Calculated properties

## AuCuAl2 in P21/m, (001) face, film thickness 18.9 Å
PBEsol results
theoretical band gap: 0.0 eV

## zinc-blende AlP in F-43m, (110) surface, 9.7 Å film
r2SCAN results
theoretical band gap: 1.4 eV
measured: bulk AlP (zincblende, F-43m): band gap 2.45 eV (298 K, indirect)

## TiSnW2S4Se4, sheet
GFN1-xTB (tight binding) results
theoretical band gap: 0.0 eV

## polar orthorhombic HfO2 in Pca21, (100) face, film thickness 5.3 Å
PBE results
theoretical band gap: 4.2 eV
measured: bulk HfO2 (P21/c): band gap 5.9 eV

## cubic CdTe, (110) face, film thickness 4.7 Å
HSE06@PBE results
theoretical band gap: 2.6 eV
measured: bulk CdTe (zinc blende, F-43m): band gap 1.5 eV

## YSc3InN5 in Cm
HSE06 results
theoretical band gap: 1.8 eV

## NaCl-type YSb, (001) face, film thickness 18.6 Å
WC results
theoretical band gap: 0.0 eV

## D03 Mg3La
PBEsol results
theoretical band gap: 0.0 eV
measured: band gap 0 eV (a metal, no gap)

## BaCr2As2 in I4/mmm, (101) surface, 7.6 Å film
LDA results
remark: not the ground state
theoretical band gap: 0.0 eV
measured: bulk BaCr2As2 (ThCr2Si2 type tetragonal, I4/mmm): band gap 0 eV (metallic, no gap)

## MoAl12 in Im-3, (001) face, film thickness 3.8 Å
PBEsol results
theoretical band gap: 0.0 eV

## Ni2Pd2GeSi3 in Pm
r2SCAN results
theoretical band gap: 0.0 eV

## Cd2Hg3ZnTe6 in Cm
PBEsol results
theoretical band gap: 0.0 eV

## ZnSn2O5 in Cmcm, (001) surface, 10.4 Å film
HSE06@PBE results
theoretical band gap: 2.2 eV

## TiIrBr6 in C2/c
rev-vdW-DF2 results
theoretical band gap: 0.0 eV

## Cu2TlSe2 in I4/mmm, (101) surface, 7.3 Å film
PBEsol results
theoretical band gap: 0.0 eV

## HfZrCO in R3m, (11-20) face, film thickness 4.9 Å
PBEsol results
theoretical band gap: 0.0 eV